Computed values

rutile-type ZrO2 (space group P42/mnm), (001) surface, 8.1 Å film by DFT (PBE) → IP 4.94 eV
orthorhombic SnGeSe₂ (space group Pmc2₁), isolated sheet, number of layers: 2 by HSE06@PBE (remark: doubtful) → IP 4.97 eV
GaGeTe, neutral Ge-on-Te antisite in a sheet, calculated in a cell of 24 atoms by MS2 (remark: doubtful) → IP 5.04 eV
monoclinic HfTiO₄ (space group P2₁), (001) slab, 15.2-Å-thick slab by DFT (PBEsol) → IP 4.19 eV
HfSiO4 (space group Cmmm), (010) surface, 6.5 Å film by DFT (LDA) → IP 7.65 eV
trigonal Sn₂GeSe₆ (space group P-31m), isolated sheet, 1-layer by HSE06@PBE → IP 6.31 eV
monoclinic Cd₄SeTe₃ (space group Cm), (010) slab, 6.9-Å-thick slab by r²SCAN+D3(BJ) → IP 5.79 eV
Mg₄ZnO₅, thin (100)-oriented layer, thickness ≈ 13 Å, indexed as {211} in the underlying cubic cell by DFT (r2SCAN) → IP 4.39 eV
rhombohedral Al₃BAs₄ (space group R3m), (11-20) slab, 9.6-Å-thick slab by DFT (PBE) → IP 4.83 eV
zinc-blende ZnS (space group F-43m), (110) surface, 17.0 Å film by DFT (PBEsol) → IP 6.03 eV [experiment: ionisation energy = 7.5 eV ((110) face, photoemission)]
AlIn₄GaSe₆, isolated sheet by HSE03 (remark: doubtful) → IP 6.23 eV
InGaAsSb (space group P3m1), (11-20) surface, 8.7 Å film by DFT (PBE) → IP 4.91 eV
monoclinic ScB₂N₃ (space group C2/m), (100) slab, 10.9-Å-thick slab by DFT (LDA) → IP 4.75 eV
trigonal MgZn₅O₆ (space group P31m), (10-10) slab, 4.9-Å-thick slab by DFT (PBEsol) → IP 6.21 eV
monoclinic Ca₄CTeI₂ (space group C2/m), (010) slab, 8.3-Å-thick slab by DFT (PBE) → IP 3.19 eV
orthorhombic HgZn₂Se₃ (space group Imm2), (100) slab, 4.1-Å-thick slab by PBE+D3(BJ) → IP 5.58 eV